compound	symmetry	case	lab value	theory	remark	result
(010)-oriented orthorhombic Cd₂AgTlSe₂S₂ surface	Fmm2, orthorhombic	-	-	r2SCAN	-	surface energy 0.35 J/m2
KBa14LaSc16O40	Pm	-	-	r2SCAN	-	volume 15.5 Å³/atom
AcTh2NbO8	I-42m	(001) surface	-	r2SCAN	-	surface energy 0.96 J/m2
orthorhombic Tm₃BO₆	Cmc2₁, orthorhombic	-	-	r2SCAN	4f moments left out	net magnetic moment 0.00 μB/atom
Sr2Ag2SeSF2	P4mm	-	-	DD-RSH-CAM with spin-orbit coupling	-	calculated excess of the least direct gap over the band gap by DD-RSH-CAM 0.00 eV
triclinic GaCo₄	P1̄, triclinic	-	-	r2SCAN	-	shear modulus 66 GPa; Young's modulus 178 GPa
tetragonal Au₂CaO₂	I4₁/amd, tetragonal	-	-	r²SCAN+rVV10	-	volume 16.0 Å³/atom
monoclinic Sn₆Cu₃Ir₈Zr₇Sc₃Li₄Sb₄	Pm, monoclinic	-	-	r2SCAN	-	net magnetic moment 0.00 μB/atom
Cs5HgCl4	P4/mmm	(105) surface	-	RPBE	relaxed again to a c axis 8% longer than its try's	adsorption energy of H by RPBE 0.08 eV; adsorption energy of OH by RPBE -1.02 eV; adsorption energy of H less that of OH by RPBE 1.11 eV
(111̄)-oriented monoclinic Ag₂SiTe₃ surface	Cc, monoclinic	-	-	r2SCAN	-	surface energy 0.28 J/m2
(202̄1)-oriented hexagonal Ni₄CaB surface	P6/mmm, hexagonal	spin polarisation off	-	PBEsol	-	surface energy 2.02 J/m2
rhombohedral potassium niobium oxide	R3m, rhombohedral	-	-	r²SCAN+rVV10	no self-trapped carrier was found	electron self-trapping energy 0.00 eV
(101)-oriented tetragonal Be₂Hg₁₆GdLiSe₂₀ surface	P4̄, tetragonal	-	-	r²SCAN+rVV10	perhaps lowered by a distortion	surface energy 0.39 J/m2
rhombohedral Ni₃Sr₂	R3̄m, rhombohedral	-	-	r2SCAN	-	bulk modulus 41 GPa
trigonal Ti₄Cr₂In₂N₅	P3̄m1, trigonal	-	-	r2SCAN	-	bulk modulus 157 GPa
ilmenite-type sodium bismuthate(V)	-	-	-	r²SCANh	-	formation energy -1.24 eV/atom
orthorhombic GaFe₂Mn₃Ge₂	Cmcm, orthorhombic	-	-	r2SCAN	-	largest atomic moment 3.51 μB; magnetisation 1.56 T; size of the spin polarisation at Fermi level 18 %; lead of parallel spins over the best other order 35 meV per magnetic atom
orthorhombic beryllium chromite	Pnma, orthorhombic	-	ordered moment = 1.6 μB (olivine, for Cr, Cr I site, neutron diffraction)	HSE06	-	largest atomic moment 2.48 μB; magnetisation 0.00 T; lead of parallel spins over the best other order -18 meV per magnetic atom
rhombohedral Ir₂La₄Se	R3̄m, rhombohedral	-	-	optB86b-vdW	-	density 8.16 g/cm³; energy above competing phases 38 meV/atom; states at Fermi level 0.28 per eV per atom
wurtzite-derived zinc silicon nitride	-	Ge_N center	-	the study of a defect (r²SCAN+rVV10, against HSE06's band edges)	-	defect's formation energy in mid-gap, under the growth that favours it 5.94 eV
trigonal Ba₃Ga₃Ge₂TaO₁₄	P321, trigonal	-	-	r2SCAN	-	density 5.75 g/cm³; energy above competing phases -21 meV/atom; cohesive energy 5.64 eV/atom
orthorhombic NiCo₉Fe₅Si₅	Imm2, orthorhombic	-	-	r2SCAN	-	density 7.62 g/cm³; energy above competing phases 27 meV/atom; cohesive energy 5.08 eV/atom; states at Fermi level 0.48 per eV per atom
(114)-oriented tetragonal Pt₉Co₄Fe₂Cr surface	P4/mmm, tetragonal	-	-	r2SCAN	-	surface energy 1.81 J/m2
hcp magnesium metal	-	Te at infinite dilution	-	r2SCAN	-	heat of solution of Te on Mg's site -0.34 eV; heat of solution of Te on Mg's site at saturation 1.78 eV; change of volume by one atom of Te on Mg's site 6.5 Å³
monoclinic In₁₁AuSi₁₂Se₃₆	C2, monoclinic	-	-	r²SCAN+rVV10	-	volume 25.0 Å³/atom
cubic perovskite FeBaO₃	-	-	saturation moment per atom = 0.7 μB (cubic perovskite, powder, in a saturating field, magnetisation)	r²SCAN+U	-	net magnetic moment 0.80 μB/atom
LuMgNi4	F-43m	-	-	r2SCAN	-	bulk modulus 143 GPa
(021)-oriented orthorhombic trinickel boride surface	Pnma, orthorhombic	spin polarisation off	-	r2SCAN	-	work function 4.97 eV
hexagonal AlMo₃B₈	P6/mmm, hexagonal	Hᵢ center	-	r2SCAN	-	binding energy of one added H atom -1.97 eV; volume that one added H atom takes up 8.3 Å³; change of the cell's net moment with one H atom added 0.00 μB
Nb7Cu3Pb4	Immm	-	-	r²SCAN+U	-	net magnetic moment 0.00 μB/atom
hexagonal SnBe₄BaO₇	P6₃mc, hexagonal	V_O⁰ center, at the O-rich extreme	-	r²SCAN+rVV10	-	formation energy 5.85 eV
cubic OsMnHf₂	Fm3̄m, cubic	-	-	r2SCAN	-	largest atomic moment 3.78 μB; magnetisation 0.29 T; size of the spin polarisation at Fermi level 1 %